DFT results

[DFT (PBEsol)] cobalt nickel germanide (CoNiGe4) (R-3m, no. 166), +0.5% uniaxial deformation along [0001]: density of states within about 0.2 eV of the Fermi energy = 0.340 states/eV per atom, energy difference ΔE with respect to the unstrained lattice = 0.124 meV per atom, σ (uniaxial, tension positive) = 0.619 GPa
[PET-MAD-S 1.6 (machine-learned potential)] phenacite-type germanium nitride, +2% uniaxial deformation along [0001]: energy difference ΔE with respect to the unstrained lattice = 5.141 meV per atom, σ (uniaxial, tension positive) = 6.865 GPa
[MACE-MPA-0 (machine-learned potential)] strontium tin niobium oxide (Sr2SnNbO6) (P4/mmm, no. 123) (remark: without LO-TO splitting): ω_max(Γ) = 607 1/cm
[DFT-LDA] scandium zinc aluminum carbide (ScZnAlC2) (P-4m2, no. 115), at p = 12 GPa: calculated band gap = 0.42 eV
[rigid-ion Morse (force field)] O4SiSn (Cmmm, no. 65), (001) in-plane biaxial strain of -1%: energy difference ΔE with respect to the unstrained lattice = 3.116 meV per atom, average in-plane stress (tensile positive) = -5.033 GPa
[DFT (r2SCAN)] AgCrS2 (R3m), +2% uniaxial strain along [0001]: calculated band gap = 1.07 eV
[DFT (PBEsol)] SnSi3O8 (Immm): E_form = -2.44 eV atom⁻¹
[DFT (PBE)] CoGaAl intermetallic (F-43m, no. 216): elastic stiffness c44 = 43.84 GPa, νH = 0.336, longitudinal sound speed in the polycrystalline material = 5.509 km s⁻¹, transverse sound velocity vt of the polycrystalline aggregate = 2.737 km s⁻¹, Debye temperature from elastic constants = 369.4 K
[DFT (PBEsol)] WMo3 (P2/m), +1.5% biaxial strain in the (001) plane: atomic volume = 15.7 Å³/atom
[optB88-vdW] WMoSe4 (P-6m2): calculated direct band gap = 1.216 eV; vs experimental value: WMoSe4 (alloy, P63/mmc): smallest direct gap 1.56 eV (optical absorption at room temperature)
[SCAN] Pd2CoAl intermetallic (P3m1, no. 156), at p = 2.5 GPa: density of states within about 0.2 eV of the Fermi energy = 0.353 states/eV per atom, mean magnitude of the group velocity on the Fermi surface = 6.534 10⁵ m/s, spin polarization around the Fermi energy = 5.32 %, maximum local spin moment = 1.641 μB
[DFT (PBE)] cobalt copper telluride (Co3CuTe4) (P2/m, no. 10): mass per unit volume = 8.421 g/cm3, ⟨dNN⟩ = 2.611 Å, a = 5.323 Å, unit-cell parameter b = 3.988 Å, lattice parameter c = 6.974 Å, β (conventional cell) = 90.71 °
[vdW-DF-cx] copper tin oxide (CuSnO2) (P4mm, no. 99) (remark: doubtful: it relaxed to a cell whose proportions differ from the given one's by over 8%): density of states within about 0.2 eV of the Fermi energy = 0.482 states/eV per atom, mean magnitude of the group velocity on the Fermi surface = 3.227 10⁵ m/s
[PBE+D4] copper aluminum gallium oxide (Cu2AlGaO4) (P312, no. 149) (remark: doubtful: it includes the strain energy of another functional's geometry): E_form = -1.72 eV atom⁻¹
[DFT (PBEsol)] δ-AuSn (P63/mmc): in-plane ρλ product = 10.43 10⁻¹⁶ Ω m², bulk resistivity × MFP, c direction = 12.01 10⁻¹⁶ Ω m²
[DFT (PBEsol)] calcium indium manganese oxide (Ca4In2Mn2O11) (P4/mmm, no. 123) (remark: not the ground state): magnetic moment = 0.32 Bohr magnetons per atom